| formula | symmetry | case | method | remark | result | lab value |
|---|---|---|---|---|---|---|
| ordered Sn0.5Ge0.25Si0.25 | P3m1, no. 156 | neutral O interstitial defect, 32-site supercell | r2SCAN | - | near-Fermi-level density of states (DOS, window half-width ≈ 0.4 eV) 0.099 states/eV per atom | - |
| B32 LiZn(111) slab | - | film thickness 17.8 Å | WC | doubtful: it includes the strain energy of another functional's geometry | surface energy 0.8 J m-2 | - |
| Li2AgBr3 | C2/m | (010) surface, 12.0 Å film | MACE-MPA-0 (machine-learned potential) | - | surface energy 0.2 J m-2 | - |
| PbSSe2Sn2 | P3m1, no. 156 | Bi at the Pb position, substituted fraction x = 1/4 | PBEsol | - | substitution energy 0.9 eV | - |
| GeMg2O6Si | R3, no. 146 | Al at the Si position, substituted fraction x = 1/4 | SevenNet-0 (machine-learned potential) | - | substitution energy 0.5 eV | - |
| CuCrS2 | R3m | - | SCAN | - | maximum local spin moment 2.964 μB | ordered moment = 2.37 μB (for Cr, by neutron diffraction) |
| As2Mn2Sr | P-3m1, no. 164 | Al at the As position, substituted fraction x = 1/12 | PBEsol | not the ground state | near-Fermi-level density of states (DOS, window half-width ≈ 0.4 eV) 0.820 states/eV per atom; spin polarisation in the vicinity of the Fermi level -12.74 %; net magnetic moment of the simulation cell (spin only) 28.11 μB; maximum local spin moment 2.855 μB | - |
| 4H-S2Sn | - | freestanding sheet, 4L | PET-OMAD-S+D3(BJ) (machine-learned potential) | - | cleavage energy E_cl 0.5 J m-2 | - |